Simulation summary

AlBNP [#6] by GGA-PBE => volume 12 Å³/atom
Ru2PtNi [#156], -1% (0001) biaxial strain by optB88-vdW => volume 14 Å³/atom
ordered In0.25Ga0.75Te0.25Se0.75 [#156], uniaxially strained by +3% along [11-20] by PET-OMat-S+D3(BJ) (machine-learned potential) => volume 27 Å³/atom
NaInTe2 [#140] by PET-OMAD-S+D3(BJ) (machine-learned potential) => volume 28 Å³/atom; vs experimental value: volume 31.53 Å³/atom (diffraction)
ZrWMo2N4 [#10] by AM05 => volume 10 Å³/atom
ordered AgGaSe0.5Te1.5 [#25], at p = 4.5 GPa by GGA-PBEsol => volume 22 Å³/atom
Cd3F2Br4 [I4/mmm], at 4.5 GPa by GGA-PBE => volume 28 Å³/atom
rock-salt LaTe [Fm-3m] by PET-OMAD-S (machine-learned potential) => volume 33 Å³/atom; vs experimental value: volume 33.32 Å³/atom (diffraction)
NaLi3H4 [Pmmm] by GGA-PBE => volume 10 Å³/atom
SnZnSeTe [#6] by PET-OMat-S (machine-learned potential) => volume 31 Å³/atom
Li3GaO3 [R32] by MACE-MPA-0 (machine-learned potential) => volume 14 Å³/atom
InGa2N3 [P63mc] by GFN1-xTB (tight binding) => volume 14 Å³/atom
ordered Hf0.8Zr0.2Se2 [#164], +2.4% (0001) biaxial strain by PBE+D3(BJ) => volume 25 Å³/atom
SrSnNbTiO6 [F-43m], +0.75% biaxial strain in the (001) plane by GGA-PBE => volume 13 Å³/atom
AlGaP2 [P3m1] by GGA-PBE => volume 21 Å³/atom
Mg2AsI [#160], +3% (0001) biaxial strain by DFT-LDA => volume 32 Å³/atom